Simulation summary

crystal & space group & system & theory & result & experimental value \\
\hline
MoW$_2$HfN$_4$ & #187 & +0.5% uniaxial strain along [0001] & PBEsol & N(E) within ~0.2 eV of E$_F$ 0.383 states/eV per atom; strain energy 0.414 meV atom⁻¹; tension-positive uniaxial stress 2.963 GPa & - \\
Ge5Si3C2 & R3m & -3% biaxial strain in the (0001) plane & PBEsol & calculated E$_{gap}$ 0.00 eV & - \\
Y2GeSiO7 & Cm & - & revPBE & reciprocal of the direction-averaged inverse hole effective mass 3.073 mₑ & - \\
GaBP2 & P3m1 & -1% biaxial strain in the (0001) plane & LDA & strain energy 2.666 meV atom⁻¹; mean in-plane stress σ$_∥$ (positive = tensile) -2.835 GPa & - \\
ZnPbS$_2$ & #156 & - & PBE & lowest Γ-point phonon frequency excluding acoustic modes (imaginary reported as negative) 34.56 1/cm; direction-averaged optical dielectric constant 7.074; long-wavelength refractive index n$_∞$ averaged over polarisation directions 2.660 & - \\
ordered Sn$_{0.1}$Si$_{0.4}$Ge$_{0.5}$ & #8 & +1.2% biaxial strain in the (010) plane & PBE & average volume per atom 23.9 Å3/atom & - \\
KO3Br & R3m & +3% shear strain between [0001] and [11-20] & rVV10 & reciprocal of the direction-averaged inverse hole effective mass 1.394 mₑ & - \\
ordered GaP$_{0.25}$As$_{0.5}$Sb$_{0.25}$ & #160 & +3% biaxial strain in the (0001) plane, other dimensions held & PBEsol & strain energy 19.36 meV atom⁻¹; mean in-plane stress σ$_∥$ (positive = tensile) 4.235 GPa & - \\
MoHfCSi & #160 & - & r2SCAN & calculated E$_{gap}$ 0.00 eV & - \\
zincblende boron phosphide & - & - & PET-OMat-S+D3(BJ) (machine-learned potential) & average volume per atom 11.4 Å3/atom & volume 11.68 Å³/atom (diffraction) \\
Ga$_7$P$_4$As$_2$Sb & #160 & - & PET-OMAD-S+D3(BJ) (machine-learned potential) & c$_{44}$ 33.11 GPa & - \\
Al$_4$CuRh & #123 & - & rSCAN & N(E) within ~0.2 eV of E$_F$ 0.421 states/eV per atom & - \\